With PET-OMat-S (machine-learned potential), we obtain for Co5AgAl6 in Cmmm a volume per atom of 12 Å³/atom.
Calculations on Cd2Pd6B in Fm-3m with mBEEF yield a volume per atom of 15 Å³/atom.
With r2SCAN, we obtain for Ba5SrLa2In8 in I4/mmm a volume per atom of 36 Å³/atom.
Calculations on VS2 (vanadium disulfide) in Fmm2 with r2SCAN+D3(BJ) yield a volume per atom of 18 Å³/atom.
With rVV10, we obtain for MoSe2 (molybdenum diselenide) in C2/m (biaxially strained by +1.5% in the (100) plane) a volume per atom of 22 Å³/atom.
Calculations on MnFe4 in C2/m (+3.6% biaxial strain in the (001) plane) with MACE-MPA-0 (machine-learned potential) yield a volume per atom of 12 Å³/atom.
Experiment gives unstrained SnTe (Fm-3m) a volume of 31.11 Å³/atom (diffraction). Calculations on rock-salt SnTe in Fm-3m (-2.4% uniaxial strain along [001]) with HSE12 yield a volume per atom of 31 Å³/atom.
Calculations on La4ZnNi3O10 in P-1 with HSE06 yield a volume per atom of 13 Å³/atom.
Calculations on NbMoRuIr in F-43m with PET-OMat-S (machine-learned potential) yield a volume per atom of 16 Å³/atom.
Calculations on Ba3FeSn2O9 in P-3m1 (at 10 GPa) with AM05 yield a volume per atom of 13 Å³/atom.
With PET-OMAD-S (machine-learned potential), we obtain for VGe2 in Fddd a volume per atom of 14 Å³/atom.
With MACE-MPA-0 (machine-learned potential), we obtain for Ta2Ir2Al in P4/mbm a volume per atom of 17 Å³/atom.
With r2SCAN, we obtain for W2Ru5Al in Amm2 a volume per atom of 14 Å³/atom.
Calculations on KBaP in F-43m with PBEsol yield a volume per atom of 36 Å³/atom.
With PBEsol, we obtain for InGa2P2Sb in Imm2 (biaxially strained by +1.5% in the (010) plane) a volume per atom of 25 Å³/atom.
Calculations on TiSiC2 in P6_3mc (uniaxially strained by +1.5% along [11-20]) with PBEsol yield a volume per atom of 12 Å³/atom.